Computed values

When beryllium sulphide [P4₂/mnm] is calculated with DFT-r2SCAN, the computed direct gap E_g,dir is 4.391 eV.
We ran r2SCAN+SOC on CsZn₂ [Imma] (remark: doubtful: it includes the strain energy of another functional's geometry) and found that its ΔE_f is 0.12 eV atom⁻¹.
We ran MACE-MPA-0 (machine-learned potential) on V8Pd [I4/mmm] and found that its ΔE_f is -0.07 eV atom⁻¹.
When sodium hexafluorotantalate [Fm3̄m] is calculated with PBEsol+D3(BJ)-ATM, the VRH shear modulus G is 10.41 GPa, the E_VRH is 27.45 GPa, the C11 is 64.32 GPa, the C12 is 5.63 GPa and the C44 is 4.29 GPa.
We ran DFT-HSE06 on HfTi₂Zn₃ [P4/mmm] and found that its ΔE_f is -0.17 eV atom⁻¹.
We ran DFT-PBEsol on BeZnSe2 [P-4m2] and found that its ΔE_f is -0.71 eV atom⁻¹.
When Zr₂Ti₂Se₃S₅ [Cm] is calculated with rVV10 (remark: doubtful: the cells may differ in a second way, such as a distortion that only some of them made, so their differences needn't come from the stated change), the computed band gap E_g is 0.17 eV.
When MnPtF6 [R-3] is calculated with AM05, the largest atomic spin magnetic moment is 4.454 μB.
When Ti₈PbGe₃ [Imm2] is calculated with vdW-DF3-opt2, the DOS within ~0.4 eV of E_F is 0.882 states/eV per atom.
We ran DFT (LDA) on WCoPt [Imm2] and found that its DOS within ~0.2 eV of E_F is 0.768 states/eV per atom and its Fermi velocity averaged over the Fermi surface is 4.069 10⁵ m/s.
We ran rSCAN on TiGaN2 [P4/mmm] (remark: doubtful: the cell and its end members may not have kept one structure) and found that its mixing energy relative to GaN and TiN in the Fm3̄m structure is 159.0 meV atom⁻¹.
We ran DFT (LDA) on Bi2Se2IBr [Pm] and found that its hole effective mass (harmonic mean over directions) is 1.857 m_0, its VRH shear modulus G is 11.26 GPa, its E_VRH is 29.10 GPa and its Hill-averaged Poisson ratio is 0.292.
We ran DFT-r2SCAN on BaIrNiGa [R3m] and found that its DOS within ~0.2 eV of E_F is 0.739 states/eV per atom, its Fermi velocity averaged over the Fermi surface is 2.431 10⁵ m/s, its ħω_p (directional average) is 2.134 eV, its in-plane Drude plasma frequency is 2.519 eV, its ω_p ∥ c is 0.982 eV and its direction-averaged ρλ is 35.52 10⁻¹⁶ Ω m².
We ran DFT-HSE06 on platinum ditelluride [P3̄m1] ((0001) in-plane biaxial strain of -2.4%) and found that its computed band gap E_g is 0.00 eV. Experimentally, PtTe2 (layered 1T, P-3m1) has a band gap of 0.5 eV (monolayer, scanning tunneling spectroscopy).
We ran DFT-HSE06 on CaIn₂PbIBr₅ [P1] (remark: doubtful) and found that its conduction-band effective mass is 0.83 m_0.
We ran r2SCANh on CaMgPt₂O₆ [R3] and found that its computed direct gap E_g,dir is 2.156 eV.